hexagonal Co3Si [P6_3/mmc, #194], +1% [0001] uniaxial strain / HSE06 hybrid DFT / volume 10.0 Å³/atom
rhombohedral Ti4C3O [R-3m, #166] / HSE06 hybrid DFT / volume 10.0 Å³/atom
V3Co4Ge2Si2 [Immm] / HSE06 hybrid DFT / volume 12.1 Å³/atom
rhombohedral magnesium oxide (MgO) [R3m, #160] / DFT (PBEsol) / volume 11.9 Å³/atom; vs experimental value: MgO (Fm-3m): volume = 9.34 Å³/atom (diffraction)